Q: What does DFT (LDA) give for the (11-20) surface of ordered Hf₀.₅Zr₀.₅C (space group #166) (9.9-Å-thick slab)?
A: The density of states within about 0.2 eV of the Fermi level is 0.341 states/eV per atom.

Task: estimate the DFT-r2SCAN result for a neutral N-site vacancy (VN) (site 2 of 4) in GeSi₂N₄ (space group #9) (pure-element reservoirs, 28-atom supercell) (remark: doubtful: it includes the strain energy of another functional's geometry).
Answer: formation energy 3.59 eV

Task: estimate the MACE-MPA-0+D3(BJ) (machine-learned potential) result for Se₅S₄ (space group #1) (remark: doubtful: it relaxed to a cell whose proportions differ from the given one's by over 8%).
Answer: formation energy 0.01 eV per atom

Q: What does optB88-vdW give for Co₄Pt₂Ni (space group #12)?
A: The net magnetic moment is 1.15 μB per atom.

Q: What does DFT-PBE give for the (1 0 0) surface of RuNi₂Si₆ (space group #139) (3.9-Å-thick slab)?
A: The density of states within about 0.2 eV of the Fermi level is 0.474 states/eV per atom.

Task: estimate the PET-OMat-S (machine-learned potential) result for the (0 0 1) surface of Zr₂TiC₃ (space group #71) (19.5-Å-thick slab).
Answer: surface energy 2.83 J/m²

Q: What does DFT-PBEsol give for InGa₃Al₂P₂As₄ (space group #6)?
A: The formation energy is -0.36 eV per atom.

In experiments on bulk MoSe2 (P63/mmc), the smallest direct gap is 1.57 eV (300 K, A exciton transition energy, exciton binding not added).
Q: What does PBE0@PBE give for a 2D sheet of 3R-molybdenum diselenide (1 layer thick)?
A: The computed smallest direct gap is 2.854 eV.

Q: What does MACE-MPA-0 (machine-learned potential) give for the (0 0 1) surface of MoSi2-type Au₂Al (space group #139) (13.1-Å-thick slab)?
A: The surface energy is 1.03 J/m².

Task: estimate the DFT-HSE06 result for a (11-20) film of AlBAs2 (about 9 Å thick ({110} on the underlying cubic axes), with P for the outermost As).
Answer: ionization potential 5.40 eV

Q: What does DFT-r2SCAN give for the (1 0 0) surface of FeMoSi₂ (space group #4) (9.3-Å-thick slab)?
A: The net magnetic moment is 0.52 μB per atom.

Task: estimate the WC result for O-site N (NO) (next to 1 Co and 3 Cr) in CoMgCr₄O₈ (space group #216) (12.5% N substitution) (remark: not the ground state).
Answer: net spin moment of the cell 14 μB and largest spin moment on one atom 2.687 μB

Q: What does DFT-PBEsol give for Y-site La (LaY) in YRu₂Si₂ (space group #139) (site fraction 1/5)?
A: The substitution energy is 0.28 eV.

Q: What does optB88-vdW give for the (10-10) surface of Ti₃CN₂ (space group #164) (10.5-Å-thick slab)?
A: The density of states within about 0.2 eV of the Fermi level is 0.401 states/eV per atom.

Task: estimate the rVV10 result for Cd-site Al (AlCd) (site 2 of 2) in cadmium telluride (CdTe) (space group #5) (-1.5% (10-10) epitaxial strain, dopant fraction 1/12) (remark: doubtful: it includes the strain energy of another functional's geometry).
Answer: substitution energy 0.71 eV

Task: estimate the DFT-PBEsol result for a neutral C-site vacancy (v_C) (next to 2 Nb, 1 Ta and 3 V) in VTaNbC₃ (space group #2) (pure-element reservoirs, 24-atom supercell).
Answer: formation energy -0.10 eV

Task: estimate the PBE+D3(BJ) result for P substituting for S (next to 1 Nb and 2 Zr) in HfZrNbS6 (space group Cm) (5.56% P).
Answer: lattice constant a 12.89 Å, lattice constant b 3.508 Å, lattice constant c 8.355 Å, mean distance from the doped site to its 3 nearest neighbours 2.524 Å and change in volume per atom -0.093 %

Q: What does rVV10 give for ordered SnGeTe₀.₅S₂.₅ (space group #4)?
A: The mean distance from S to its nearest neighbour is 2.266 Å and the mean distance from Te to its nearest neighbour is 2.588 Å.

Task: estimate the DFT-PBE result for a neutral Cd-site vacancy (VCd) (site 1 of 4) in Cd₄Hg₂S₅Te (space group #1) (24-atom simulation cell).
Answer: net spin moment of the cell 0.080 μB and largest spin moment on one atom 0.008 μB

Q: What does DFT-PBE give for the (1 1 0) surface of NbMo (space group #221) (11.4-Å-thick slab)?
A: The surface energy is 2.58 J/m².

Q: What does HSEsol give for Hg-site Sb (SbHg) (site 2 of 3) in ordered Hg₀.₅Zn₀.₅S (space group #156) (site fraction 1/9)?
A: The computed widest gap near the Fermi level is 0.903 eV and the computed gap between filled and empty levels is 0.000 eV.

In the lab, PbTe (Fm-3m) shows an ionisation energy of 4.9 eV (photoemission threshold).
Task: estimate the DFT-PBEsol result for the (0 0 1) surface of rock-salt lead telluride (19.3-Å-thick slab).
Answer: ionization potential 4.61 eV

Q: What does DFT-PBEsol give for InGaNSb (space group #156)?
A: The formation energy is 0.10 eV per atom.

Task: estimate the PBE+D3(BJ) result for a 2D sheet of Ge₅SiP₆ (space group #8) (2 layers thick).
Answer: electron affinity 4.20 eV

Q: What does PBE+D3(BJ) give for Sn-site Sb (SbSn) in SnPtTe₄ (space group #10) (site fraction 1/4)?
A: The substitution energy is 0.42 eV.

Q: What does DFT-r2SCAN give for Sb substituting for Ge in Co3PdGeSi3 (space group R3) (1 in 4)?
A: The density of states within about 0.4 eV of the Fermi level is 0.389 states/eV per atom.

In the lab, the (110) surface of GaP (F-43m) shows an electron affinity of 3.74 eV ((110) face, photoemission ionisation energy less the band gap).
Task: estimate the DFT-PBE result for the (1 1 0) surface of zinc-blende gallium phosphide (11.5-Å-thick slab).
Answer: electron affinity 4.14 eV

Task: estimate the DFT-PBEsol result for the (11-20) surface of ordered Ta₀.₅Nb₀.₅C (space group #187) (7.4-Å-thick slab).
Answer: work function 4.14 eV

Q: What does PET-MAD-S 1.6 (machine-learned potential) give for the (11-20) surface of MgZnO2 (space group P3m1) (9.9 Å film)?
A: The surface energy is 1.35 J/m².

Task: estimate the DFT-PBE result for a (111) film of Nb3Sn (about 7 Å thick, with Zn for the outermost Sn).
Answer: density of states within about 0.2 eV of the Fermi level 1.410 states/eV per atom

Task: estimate the DFT-PBEsol result for a film, in (110) orientation, of CoNiSi₂ (t_film ≈ 9 Å, surface ∥ parent {110}_tet, Au replacing the outermost Co).
Answer: computed band gap 0.00 eV

Experiment gives SnSe (orthorhombic (GeS-type, Pnma)) an electron affinity of 4.03 eV ((100) face, photoemission plus optical absorption).
Q: What does DFT-PBE give for the (0 0 1) surface of rock-salt tin selenide (space group #225) (8.9-Å-thick slab)?
A: The electron affinity is 3.99 eV.